Ni2Mo3O8 (P63mc), uniaxial strain ε = +2% along [0001] by DFT (PBEsol) (remark: doubtful: a label or description may not fit the structure that was computed) => N(E) within ~0.4 eV of EF 0.408 states/eV per atom, degree of spin polarisation around EF -44.14 %, largest single-site spin moment (m_max) 1.470 Bohr magnetons, strain energy per atom 1.565 meV/atom, uniaxial stress σ (positive in tension) 2.744 GPa; vs observed: unstrained Ni2Mo3O8 (hexagonal, polar honeycomb M2Mo3O8 type, P63mc): ordered moment 1.1 μB (single crystal, for Ni, 2 K, single-crystal neutron diffraction)
YWP3 (Cmcm) by SCAN+rVV10 => cell volume per atom 28 A^3/atom
Cr2NiAu (P4/mmm), uniaxial strain ε = +1.2% along [110] by hybrid DFT (HSE06) (remark: doubtful) => cell volume per atom 15 A^3/atom
C6H4Br2O2S (Pc), (001) biaxial strain, ε = -1% by DD-r2SCANH => calculated minimum direct energy gap 5.623 eV
EuAgTeF (P4/nmm), +3% uniaxial deformation along [110], cell otherwise fixed by hybrid DFT (HSE06) => calculated band-gap energy 1.9 eV
δ′-Ti2N (I41/amd) by SevenNet-l3i5 (machine-learned potential) => formation energy -1.4 eV atom⁻¹; vs observed: Ti2N (P42/mnm): formation enthalpy -397.4 kJ/mol, or -1.373 eV/atom (handbook value quoted as experimental)
Co2PtNi2Al5 (Amm2) by PET-OMat-S (machine-learned potential) => G_Hill 55.66 GPa, Young's modulus (Voigt–Reuss–Hill average) 150.1 GPa, Poisson's ratio (Voigt–Reuss–Hill average) 0.348, polycrystalline longitudinal elastic wave velocity vl 5.642 km/s, transverse sound velocity vt of the polycrystalline aggregate 2.722 km/s, Debye temperature ΘD from the average sound velocity 392.6 K
MnRh3Al2 (P4/mmm) by DFT (PBEsol) (remark: not the ground state) => cell volume per atom 13 A^3/atom
Ti4CrN5 (R-3m) by BEEF-vdW => calculated band-gap energy 0.0 eV
SrLaAsSe (C2) by DFT (PBEsol) => energy difference ΔE with respect to the R3m ordered configuration 6.390 meV/atom
La2BiAs (P4/mmm), under 1 GPa by AM05 => cell volume per atom 32 A^3/atom
LuFeGe2 (Cmcm), (001) biaxial strain, ε = -3% by DFT (r2SCAN) => maximum distance from Lu to its first-shell neighbors 3.452 Å, strain component in the direction normal to (001) 4.515 %